Computed values

| compound | space group | case | functional | remark | formation energy [eV per atom] | observed |
|---|---|---|---|---|---|---|
| RuPtCo4Si6 (ruthenium platinum cobalt silicide) | I-42m | - | GGA-PBE | doubtful: it includes the strain energy of another functional's geometry | -0.3 | - |
| InSbPAs | Pmm2 | - | PET-MAD-S 1.6 (machine-learned potential) | - | 0.0 | - |
| Ag-Cu-Al compound Ag4CuAl5 | P-6m2 | - | GGA-PBEsol | - | -0.1 | - |
| PbTiO2S | Pmm2 | - | GGA-PBEsol | - | -1.8 | - |
| Co-Ag-Al compound CoAgAl2 | P4/mmm | - | r²SCAN | doubtful: it includes the strain energy of another functional's geometry | -0.3 | - |
| Cd2HfTiO6 (cadmium hafnium titanium oxide) | I4/m | - | SevenNet-0 (machine-learned potential) | - | -2.3 | - |
| InHgH2O2 | C2 | - | r²SCAN+D3(BJ) | doubtful: it includes the strain energy of another functional's geometry | -0.7 | - |
| In2Ga4P5As | Cm | - | PBE+D3(BJ) | doubtful: it includes the strain energy of another functional's geometry | -0.3 | - |
| Ge2Cd2SeTe3 | Pmmm | - | GGA-PBEsol | - | -0.2 | - |
| CsPbBrI2 perovskite | P4/mmm | - | GGA-PBEsol | - | -1.2 | - |
| Ni3Ag3In2 | Pm | - | AM05 | doubtful: it includes the strain energy of another functional's geometry | 0.0 | - |
| BaZrPb2O7 (barium zirconium lead oxide) | Imma | - | GGA-PBE | doubtful: it includes the strain energy of another functional's geometry | -1.8 | - |
| 9R-BaMnO3 | R-3m | - | GGA-PBEsol | not the ground state | -2.4 | - |
| In4GaN2As3 | R3m | - | PET-MAD-S 1.6 (machine-learned potential) | - | -0.1 | - |
| Rb2PtF6 (rubidium platinum fluoride) | P-3m1 | - | GGA-PBE | - | -2.2 | - |
| In2GaAlO6 (indium gallium aluminum oxide) | R3 | - | GGA-PBE | - | -2.0 | - |
| In3As2Sb | Cm | Cm site ordering, fraction of unlike pairs = 44% | r²SCAN | - | -0.3 | - |
| BaSrHf2O6 (barium strontium hafnium oxide) | P4/mmm | - | GGA-PBEsol | - | -3.5 | - |
| CaAl2ZrSe6 | I-42m | - | GGA-PBE | - | -0.9 | - |
| Hf-Tl compound Hf4Tl3 | P6/mmm | - | GGA-PBE | doubtful: it includes the strain energy of another functional's geometry | 0.2 | - |
| KBeN (potassium beryllium nitride) | Cmce | - | GGA-PBEsol | - | -0.6 | - |
| HfVTiN3 (hafnium vanadium titanium nitride) | P3m1 | - | GGA-PBE | doubtful: it includes the strain energy of another functional's geometry | -1.4 | - |
| Au-Cu compound AuCu | P-6m2 | - | PET-OMAD-S (machine-learned potential) | - | 0.0 | AuCu (P4/mmm): formation enthalpy -17.99 kJ/mol (320 K, liquid tin solution calorimetry) |
| NaLaNi4Si2 | P-6m2 | - | PET-OMat-S (machine-learned potential) | - | -0.4 | - |